Calculated properties

At the PET-OMat-S (machine-learned potential) level, cubic La3 O1 Y1 in Pm-3m (under 0.5 GPa pressure) shows a lowest zone-center optical phonon frequency (negative if imaginary) of 84.22 cm⁻¹.

According to r²SCAN, hexagonal C2 Ga1 P1 Ti4 in P-6m2 has a phonon-induced electrical resistivity parallel to the basal plane at 300 K of 20.46 uOhm cm, a phonon resistivity ρph parallel to c at T = 300 K of 51.83 uOhm cm, an electron-phonon coupling constant λ of 0.381 and an electron mean free path at 300 K of 5.264 nm.

At the LAK level, Cd5S2Se2Te in R3m (remark: doubtful: it includes the strain energy of another functional's geometry) shows a formation enthalpy of -0.62 eV per atom.

According to PET-OMat-S+D3(BJ) (machine-learned potential), trigonal Na2 P2 Th1 in P-3m1 (+4.5% [0001] uniaxial strain) has a V/N of 24.3 Å^3/atom.

At the PBEsol level, tetragonal Ba2 Se1 Te1 in P4/mmm shows a V/N of 38.8 Å^3/atom.

According to PBEsol, orthorhombic P1 Sb1 Zn1 in I2₁2₁2₁ (with the lattice vectors of ZnAsP) has a theoretical bandgap energy of 0.00 eV.

According to PBEsol+D3(BJ), anticotunnite disodium sulfide (remark: doubtful: it includes the strain energy of another functional's geometry) has a formation enthalpy of -1.23 eV per atom. When Na2S (Fm-3m) is measured, the formation enthalpy is -365 kJ/mol (298 K, thermochemical tables).

At the AM05 level, trigonal Ca1 I1 O6 Rh1 in P312 shows a theoretical bandgap energy of 1.25 eV.

At the SCAN level, CaPdZnGa2 in I-4m2 shows an electronic density of states near the Fermi level (within about 0.2 eV) of 0.435 states/eV per atom.

At the AM05 level, YScCu in I4mm shows an electronic density of states near the Fermi level (within about 0.2 eV) of 1.429 states/eV per atom and a ⟨vF⟩ of 1.761 10⁵ m/s.

According to mBJ, BiGaO3 in Cm has a hole eff. mass (directional harmonic avg.) of 1.173 m0.

According to PBEsol, trigonal Hg1 Mg2 O6 Zn3 in P3m1 has a Voigt–Reuss–Hill shear modulus of 33.61 GPa, a Young's modulus (Voigt–Reuss–Hill average) of 92.51 GPa, a C11 of 177.9 GPa, a C12 of 99.40 GPa, a C13 of 85.98 GPa and a C33 of 226.1 GPa.

According to SevenNet-l3i5 (machine-learned potential), tetragonal Ga3 In2 Si1 Y6 in I4mm (remark: without LO-TO splitting) has a highest phonon wavenumber at q = 0 (without LO–TO splitting) of 237 cm⁻¹.

According to r²SCAN, tetragonal Al1 N3 Sc2 in I4/mmm (under 1.5 GPa pressure) has a V/N of 10.5 Å^3/atom.

At the LDA level, BaCa3Pb8 in R32 shows a lowest zone-center optical phonon frequency (negative if imaginary) of -59.83 cm⁻¹.

According to r²SCAN, orthorhombic Al2 Co1 Cu1 in Cmme (remark: doubtful) has an intrinsic resistivity at 300 K of 16.8 uOhm cm.